RaMoF6 (R-3m) by mBEEF → magnetic moment 0.2 μB/atom
Ti4CoAl3 (Cm), (001)-plane biaxial strain: -0.5% by DFT (PBEsol) → volume 15 Å³/atom
PtPd3P (C2/m), (001)-plane biaxial strain: -1% by DFT (PBEsol) → volume 15 Å³/atom
monoclinic TaTe2 (C2/m), at 1.5 gigapascals by BEEF-vdW → volume 27 Å³/atom [measured: TaTe2 (C2/m) at ambient pressure: volume = 26.32 Å³/atom (diffraction)]
Ba2NiP2 (I4/mmm), at 2 gigapascals by r2SCAN meta-GGA → lattice constant a 4.558 Å, lattice constant c 14.56 Å, density 4.342 g/cm³, mean distance to the nearest neighbour 2.527 Å, shortest distance from P to its first shell of neighbours 2.093 Å, longest distance from P to its first shell of neighbours 2.093 Å
BaIn4As2 (C2/m) by HSE06 hybrid DFT (remark: doubtful: it includes the strain energy of another functional's geometry) → formation energy -0.3 eV/atom
AgAuCl4 (C2/m), +4.5% uniaxial deformation along [001], cell otherwise fixed by PET-OMAD-S+D3(BJ) (machine-learned potential) → energy relative to the unstrained cell 7.020 meV/atom, uniaxial stress, positive in tension 1.876 GPa
C14H8S2 (P21/c) by r2SCAN+D3(BJ) → electron effective mass 2.18 m_e
Ca2Al2S5 (P-3m1) by PBEsol+D3(BJ) → calculated band gap 1.7 eV
YLuSb (P4/nmm), in the unit cell of YScSb by HSE06 hybrid DFT → density of states within about 0.2 eV of the Fermi level 0.514 states/eV per atom
Pt5Au (Cmmm) by DFT (PBEsol) → density of states within about 0.2 eV of the Fermi level 1.398 states/eV per atom
HgZn5S4Te2 (R3) by PET-OMat-S (machine-learned potential) → elastic constant C44 19.53 GPa, Poisson's ratio (Hill average) 0.309, longitudinal speed of sound in a polycrystal 4.083 km/s, transverse speed of sound in a polycrystal 2.147 km/s, elastic Debye temperature 247.0 K
Fe2CoNi4 (Imm2) by MACE-MPA-0 (machine-learned potential) → formation energy 0.0 eV/atom
LiO2Br (P4_2/ncm), (001)-plane biaxial strain: -2.4% by DD-RSH-CAM → calculated band gap 4.9 eV
C4H20Cl6Ir2O6 (P-1), [100] axis strained uniaxially by +3% by r2SCAN+rVV10+SOC → calculated smallest direct gap 2.380 eV
ZrMn3Pd12 (P4/mmm) by SevenNet-0 (machine-learned potential) (remark: without LO-TO splitting) → highest zone-center phonon 165 cm-1
Ti3FePdNi3 (P4mm) by r2SCAN meta-GGA (remark: doubtful) → formation energy -0.3 eV/atom
C10H8N2S (P-1), at 1.5 gigapascals by r2SCAN+D3(BJ)-ATM → volume 9 Å³/atom [measured: C10H8N2S (P-1) at ambient pressure: volume = 10.49 Å³/atom (120 K, diffraction)]
C10H18Br2N4S2Sn (P-1), +2.4% uniaxial deformation along [010], cell otherwise fixed by rVV10 → uniaxial stress, positive in tension 0.574 GPa
monoclinic CdSiO3, [010] axis strained uniaxially by +2% by mTASK → calculated smallest direct gap 4.907 eV [measured: unstrained CdSiO3 (P21/c): band gap = 5.1 eV (powder, 10 K, synchrotron UV-VUV luminescence excitation edge)]
Ga4BP5 (R3m) by vdW-DF2 → volume 20 Å³/atom
BaPdAs (P-6m2) by LAK → volume 28 Å³/atom
tetragonal LaVO4 (I4_1/amd) by SevenNet-l3i5 (machine-learned potential) → volume 16 Å³/atom [measured: LaVO4 (P21/c): volume = 13.90 Å³/atom (293 K, diffraction)]
Ac2HfN2Se2 (I4/mmm), on the lattice of Ac2HfN2S2 by DFT (PBEsol) → median energy of the optical transitions 5.100 eV